First-principles data

We ran r²SCAN on V5Ni in P63/mmc (+1.8% shear strain between [1-100] and [0001]) and found that its D(E) averaged from about 0.4 eV below to about 0.4 eV above EF is 1.130 states/eV per atom, its E_strained − E_unstrained is 0.949 meV atom⁻¹ and its τ is 1.290 GPa.

When tetragonal Cr2B (+2% strain applied along the [001] axis) is calculated with r²SCAN, the mean transverse strain ε_trans is -0.547 %.

When Ba4NiBiO8 in #65 is calculated with AM05, the computed energy band gap is 0.00 eV.

We ran PBEsol on MgZnSn2P4O16 in #12 (under biaxial strain of +3% in the (001) plane) and found that its CBM effective mass is 0.47 m_e.

We ran MACE-MPA-0 (machine-learned potential) on AgBi3O6 in P2/m and found that its mean atomic volume is 16.0 Å3/atom.

When CrPd in P4/mmm is calculated with PET-OMat-S (machine-learned potential), the mean atomic volume is 13.5 Å3/atom.

We ran HSEsol on Fe5Al3 in #229 ((001) in-plane biaxial strain of +2%, no out-of-plane cell relaxation) and found that its D(E) averaged from about 0.2 eV below to about 0.2 eV above EF is 0.252 states/eV per atom, its degree of spin polarisation around EF is -8.72 % and its maximum local spin moment is 3.040 μ_B.

We ran AM05 on LiAgAlInS4 in #82 and found that its computed min. direct gap is 1.971 eV.

We ran r²SCAN on CaRuO4 in #141 ((001) in-plane biaxial strain of -3%, no out-of-plane cell relaxation) and found that its magnetic moment per atom is 0.00 μB/atom.

We ran r²SCAN on LiOsI6 in #166 (under 1 GPa) and found that its computed energy band gap is 0.00 eV.

When Sc2S2Te in #71 is calculated with AM05, the ΔHf is -1.63 eV atom⁻¹.

We ran PBEsol+DMFT on Pb3Cu2O5 in #71 and found that its maximum long-time d-shell magnetic moment in the paramagnetic phase is 0.088 μ_B, its largest instantaneous d-shell moment m_inst is 0.622 μ_B and its quasiparticle mass enhancement 1/Z is 1.102.

We ran PBEsol on Rb2AuCuSe2 in #12 and found that its ΔHf is -0.67 eV atom⁻¹.

We ran SevenNet-0 (machine-learned potential) on Ta15Co in Cmmm and found that its ΔHf is 0.01 eV atom⁻¹.

When 3R-CuGaO2 (+0.75% strain applied along the [11-20] axis) is calculated with PBEsol, the E_strained − E_unstrained is 0.319 meV atom⁻¹ and the axial stress under uniaxial loading (tensile positive) is 1.472 GPa.

When Zr2Ti3Ge4 in P21/c (at 8 GPa) is calculated with LDA, the D(E) averaged from about 0.4 eV below to about 0.4 eV above EF is 0.599 states/eV per atom.

When Zr6PdGa in #200 is calculated with PBEsol, the D(E) averaged from about 0.2 eV below to about 0.2 eV above EF is 1.082 states/eV per atom.

We ran LDA on BeHg3Te3S in #160 and found that its computed min. direct gap is 0.256 eV.

When Cu7Pd2 in P-31m is calculated with optPBE-vdW, the computed energy band gap is 0.00 eV.

We ran HSE06 on AuPTe in #8 and found that its computed energy band gap is 0.00 eV.

We ran HLE17 on C8H6S2 in #14 (-1.5% strain applied along the [001] axis) and found that its computed energy band gap is 2.83 eV.

When C4H9Sb7 in P21/m is calculated with HSE06+D3(BJ), the ΔHf is 0.33 eV atom⁻¹.

We ran HSE06 on Y2Mn2Ga2B in #12 and found that its mean atomic volume is 16.7 Å3/atom.

We ran HSE06 on SrHfPb2O6 in #216 (at the lattice parameters of CaHfPb2O6) and found that its computed energy band gap is 4.28 eV.

When AgInTe2 in Pca21 is calculated with SevenNet-l3i5 (machine-learned potential), the arithmetic mean of the Voigt and Reuss shear moduli is 9.48 GPa, the Young's modulus (Voigt–Reuss–Hill average) is 25.99 GPa, the ω_max(Γ) of the simulation cell is 180.8 cm^-1, the energy difference ΔE with respect to the Pna21 ordered configuration is 48.14 meV atom⁻¹, the polycrystalline Poisson's ratio ν (Hill average) is 0.371 and the polycrystalline longitudinal elastic wave velocity vl is 2.857 km s⁻¹. When AgInTe2 (diamond-like, I-42d) is measured, the longitudinal speed of sound is 3.159 km/s (ceramic, ultrasonic resonance interference).

We ran PET-OMat-S (machine-learned potential) on Lu3InC in #221 (under biaxial strain of +0.8% in the (110) plane) and found that its mean atomic volume is 22.1 Å3/atom.

We ran r2SCAN+SOC on TaTiNbMo5 in #107 and found that its mean atomic volume is 16.1 Å3/atom.

We ran r²SCAN on Ag5Zn3 in #10 and found that its computed energy band gap is 0.00 eV.

We ran MACE-MPA-0 (machine-learned potential) on NdBiSbO4Cl in #139 (remark: without LO-TO splitting) and found that its highest Γ-point phonon frequency is 531 cm^-1.

We ran r2SCAN+rVV10 on Fe2Ni9Ge in P4/mmm and found that its ΔHf is -0.16 eV atom⁻¹.

We ran HSE06 on ScZrNi4Al2 in #187 and found that its ΔHf is -0.64 eV atom⁻¹.

When CuInTe2 in #31 (under biaxial strain of -3% in the (001) plane) is calculated with PBEsol, the E_strained − E_unstrained is 9.851 meV atom⁻¹ and the average in-plane stress (σxx + σyy)/2 (tensile > 0) is -1.833 GPa.